Simulation summary

According to PBE+U, the TaVO5(010) surface (P2_1/m) (film thickness 3.7 Å) has an EA of 4.53 eV.
At the DFT-PBEsol level, the (0001) surface of Co3Ir (P63/mmc) (8.2 Å film) shows a density of states within about 0.2 eV of the Fermi energy of 1.351 states/eV per atom, a spin polarization around the Fermi energy of -25.80 % and a highest spin moment of any atom of 1.754 Bohr magnetons.
At the DFT (LDA) level, the V_Pb^0 defect in Pb2HfTiO6 (Cm) (30-atom simulation cell) shows a theoretical largest Eg near the Fermi energy of 1.906 eV and a theoretical ε(lowest unoccupied) − ε(highest occupied) of 0.370 eV.
At the optB86b-vdW level, the (001) surface of TiNbN2 (I41/amd) (6.4 Å film) shows a density of states within about 0.2 eV of the Fermi energy of 0.523 states/eV per atom.
According to PBE0, ZnTe (F-43m) has a theoretical energy band gap of 2.70 eV. Measurements on it find a band gap of 2.26 eV (cubic, 300 K).
At the DFT-PBE level, the bcc Mo(110) surface (film thickness 15.7 Å) shows a density of states within about 0.2 eV of the Fermi energy of 0.798 states/eV per atom.
According to PBE+D3(BJ), the BaLa2Cl8(100) surface (C2/m) (film thickness 8.4 Å) has a valence band maximum below the vacuum level of 7.22 eV.
At the DFT-PBEsol level, the Al2Ni(11-20) surface (P-3m1) (film thickness 9.7 Å) shows a work function φ of 4.38 eV.
At the DFT-PBEsol level, WZ InAs (ε_biaxial = -2%, strain plane (0001)) shows a unit-cell parameter a of 4.213 Å and a c lattice constant of 7.153 Å. As measured, unstrained InAs (wurtzite, P63mc) has a = 4.274 Å.
According to DFT-PBEsol, the V_Au^0 defect in Li2AgAuO2 (Fmmm) (36-atom simulation cell) has a theoretical largest Eg near the Fermi energy of 1.537 eV and a theoretical ε(lowest unoccupied) − ε(highest occupied) of 0.000 eV.
At the DFT-PBEsol level, Sn3HgSeTe3 (Amm2) shows a D_calc of 7.094 g cm⁻³, a nearest-neighbor distance averaged over all atoms of 2.876 Å, a unit-cell parameter a of 4.431 Å, a unit cell dimension b of 11.89 Å, a c lattice constant of 9.048 Å and a Sn–neighbour distance averaged over the 2 closest atoms of 2.927 Å.
According to PET-MAD-S 1.6 (machine-learned potential), the (0001) surface of ThCd3 (P63/mmc) (4.9 Å film) has a surface energy σ of 1.02 J/m^2.
At the DFT-r2SCAN level, the Ta_Nb defect in HfZrNbN3 (Imm2) (20% Ta substitution) shows a unit-cell parameter a of 3.182 Å, a unit cell dimension b of 4.493 Å, a c lattice constant of 9.628 Å, an average of the 6 shortest interatomic distances from the doping site of 2.222 Å and a ΔV_atom/V_atom of -0.111 %.
At the DFT-PBEsol level, the Ga_Si defect (site 2 of 3) in Zr2Ti2Si3Ge (P1) (1/12 substitution) shows a density of states within about 0.4 eV of the Fermi energy of 0.405 states/eV per atom.
At the r²SCAN+D3(BJ) level, an atomically thin sheet of In4Ga2TeSe5 (Cm) (2-layer) shows an EA of 4.37 eV.
At the rSCAN level, stishovite (SiO2) (P42/mnm) shows a theoretical largest Eg near the Fermi energy of 5.951 eV and a theoretical ε(lowest unoccupied) − ε(highest occupied) of 5.951 eV. Measurements on it find an optical gap of 8.75 eV (single crystal, 290 K, optical absorption threshold).
At the DFT (LDA) level, the CoPtGeSi(100) surface (P2_1) (film thickness 8.9 Å) shows a density of states within about 0.2 eV of the Fermi energy of 0.301 states/eV per atom.
At the PBE+D3(BJ) level, the P_S defect in Hf2SSeTe2 (P3m1) (1/4 substitution) (remark: doubtful: the average over energy may be far from the value at the Fermi level itself, and can even change the other way) shows a density of states within about 0.4 eV of the Fermi energy of 0.399 states/eV per atom.
According to DFT-PBE, WSSe (R3m) has a theoretical energy band gap of 0.83 eV. Experimentally, WSSe (R3m) has an optical gap of 1.84 eV (film, 1 layer, photoluminescence band centre).
At the DFT-PBEsol level, GaBP2 (Pmc21) shows an atomic volume of 15.4 Å³ per atom.
According to GW (G0W0@PBEsol), Li4SeS (P4/mmm) has a theoretical energy band gap of 4.43 eV.
According to DFT (LDA), the 4H-SiC(10-10) surface (H-capped slab of thickness 8.0 Å) has a valence band maximum below the vacuum level of 5.16 eV.
According to DFT-PBE, Ta2NbSi6 (C222) has a density of states within about 0.2 eV of the Fermi energy of 0.365 states/eV per atom.
According to PBE+D3(BJ), As substituting for S in Janus SnSSe (P3m1) (1 in 9) has an energy of substitution of 1.58 eV.